First-principles data

Q: What does revPBE give for disodium octaborate (Na2B8O13) in P21/c (remark: it relaxed far from the starting structure)?
A: The atomic volume is 11.8 Å³/atom.
Experiment gives it a volume of 10.70 Å³/atom (diffraction).

Q: What does revPBE give for CdCsSe3Y in Cmcm?
A: The atomic volume is 34.6 Å³/atom.
In experiments on it, the volume is 30.91 Å³/atom (153 K, diffraction).

Task: estimate the LAK result for potassium niobate (KNbO3) in Pm-3m.
Answer: atomic volume 13.0 Å³/atom
When KNbO3 (P4mm) is measured, the volume is 12.98 Å³/atom (diffraction).

Task: estimate the vdW-DF-cx result for spinel Cr2Se4Zn.
Answer: atomic volume 20.5 Å³/atom